First-principles data

Compound  Space group  System  Method  Remark  Result  experiment
2H-CuAlO2  P63/mmc  -  DFT-HSE06  doubtful  reciprocal of the direction-averaged inverse hole effective mass 3.209 mₑ  CuAlO2 (delafossite 3R, R-3m): hole mass 0.9 m_e (single crystal, in the basal plane, 300 K, ARPES)
InScAg<sub>2</sub>S<sub>4</sub>  I-4, tetragonal  1:1 superlattice  DFT-HSE06  -  reciprocal of the direction-averaged inverse hole effective mass 2.100 mₑ  -
zinc-blende boron phosphide  F-43m, cubic  -  mBJ  -  reciprocal of the direction-averaged inverse hole effective mass 0.322 mₑ; median optical excitation energy 6.807 eV  -
PbCsP  R3m, rhombohedral  -  LAK  -  reciprocal of the direction-averaged inverse hole effective mass 0.523 mₑ  -
ZnSiSbAs  Pc, monoclinic  2:2 superlattice  DFT-r2SCAN  doubtful  reciprocal of the direction-averaged inverse hole effective mass 0.162 mₑ  -
SrNa<sub>2</sub>Se<sub>2</sub>  P-3m1, trigonal  -  SOGGA  -  reciprocal of the direction-averaged inverse hole effective mass 1.254 mₑ  -
aluminum telluride (Al<sub>2</sub>Te<sub>3</sub>)  I4<sub>1</sub>md, tetragonal  -  WC  -  reciprocal of the direction-averaged inverse hole effective mass 0.431 mₑ  -
Ca2GeSiN4  I-4  -  DFT-r2SCAN  doubtful  reciprocal of the direction-averaged inverse hole effective mass 1.090 mₑ  -
LiNbO3-type magnesium titanate  -  -  DFT-HSE06  -  reciprocal of the direction-averaged inverse hole effective mass 1.899 mₑ  -
SrYO2I  I4mm  -  vdW-DF2  -  reciprocal of the direction-averaged inverse hole effective mass 2.932 mₑ  -
Ba2Sr2SeSTe2  Pmm2  superlattice, 1/1 stacking  DFT (LDA)  -  reciprocal of the direction-averaged inverse hole effective mass 0.411 mₑ  -
GaAl<sub>2</sub>InP<sub>2</sub>Sb<sub>2</sub>  P1, triclinic  -  DFT-PBEsol  -  reciprocal of the direction-averaged inverse hole effective mass 0.176 mₑ  -
CuYMgAs<sub>2</sub>  P3m1, trigonal  -  MS-B86bl  doubtful: the gap is so narrow that the bands may be inverted  reciprocal of the direction-averaged inverse hole effective mass 0.201 mₑ  -
hafnium silicate (HfSiO<sub>4</sub>)  I4<sub>1</sub>/amd, tetragonal  -  DFT-PBEsol  -  reciprocal of the direction-averaged inverse hole effective mass 2.336 mₑ  -
AuRbC<sub>2</sub>  P4<sub>2</sub>/mmc, tetragonal  -  DFT-r2SCAN  doubtful  reciprocal of the direction-averaged inverse hole effective mass 0.700 mₑ  -
B<sub>2</sub>AsP  P-4m2, tetragonal  3:3 superlattice  DFT-PBEsol  -  reciprocal of the direction-averaged inverse hole effective mass 0.262 mₑ; median optical excitation energy 5.731 eV  -
CdSiAsP  I2<sub>1</sub>2<sub>1</sub>2<sub>1</sub>, orthorhombic  1:1 superlattice  mBJ  -  reciprocal of the direction-averaged inverse hole effective mass 0.331 mₑ  -
K<sub>6</sub>OS<sub>2</sub>  P-3m1, trigonal  -  mBJ  doubtful  reciprocal of the direction-averaged inverse hole effective mass 6.275 mₑ  -
Ga2AlInPAs3  Pmm2  superlattice, 2/2 stacking  DFT-HSE06  -  reciprocal of the direction-averaged inverse hole effective mass 0.220 mₑ  -
Sr<sub>2</sub>H<sub>2</sub>O<sub>2</sub>ClBr  P3m1, trigonal  -  SCAN  -  reciprocal of the direction-averaged inverse hole effective mass 1.440 mₑ; median optical excitation energy 10.12 eV  -
GaInAg<sub>2</sub>O<sub>4</sub>  P2/m, monoclinic  1:1 superlattice  DFT-r2SCAN  -  reciprocal of the direction-averaged inverse hole effective mass 0.730 mₑ  -
MgCdZnHgSe4  Pmm2  1 + 1 superlattice  DFT-PBEsol  -  reciprocal of the direction-averaged inverse hole effective mass 0.178 mₑ  -
Y<sub>2</sub>SrSe<sub>2</sub>S<sub>2</sub>  P2, monoclinic  2:2 superlattice  vdW-DF3-opt2  -  reciprocal of the direction-averaged inverse hole effective mass 0.624 mₑ  -
V<sub>2</sub>LuLaO<sub>8</sub>  I-4m2, tetragonal  1:1 superlattice  DFT-r2SCAN  doubtful  reciprocal of the direction-averaged inverse hole effective mass 1.642 mₑ  -
Na2SrSeS  P-3m1  2 + 2 superlattice  DFT-PBEsol  -  reciprocal of the direction-averaged inverse hole effective mass 0.697 mₑ  -
CuCNSe  P6<sub>3</sub>mc, hexagonal  -  r2SCAN-L  -  reciprocal of the direction-averaged inverse hole effective mass 0.614 mₑ  -
CdMgRbCsSb<sub>2</sub>  Pm, monoclinic  2:2 superlattice  DFT-PBEsol  doubtful: the gap is so narrow that the bands may be inverted  reciprocal of the direction-averaged inverse hole effective mass 0.394 mₑ  -
Cd<sub>2</sub>Pb<sub>2</sub>S<sub>3</sub>Se  R3m, rhombohedral  -  DFT-PBEsol  -  reciprocal of the direction-averaged inverse hole effective mass 0.460 mₑ  -
Cu2InGaO4  R-3m  1 + 1 superlattice  DFT-HSE06  -  reciprocal of the direction-averaged inverse hole effective mass 2.417 mₑ  -
Ca2PN3  Cmc21  -  PBEsol+D3(BJ)  -  reciprocal of the direction-averaged inverse hole effective mass 1.690 mₑ  -
SnPbTeSe  Cm, monoclinic  -  r2SCAN+rVV10  -  reciprocal of the direction-averaged inverse hole effective mass 0.205 mₑ  -
PbSnO<sub>2</sub>  Pm, monoclinic  1:1 superlattice  GLLB-SC  -  reciprocal of the direction-averaged inverse hole effective mass 1.181 mₑ  -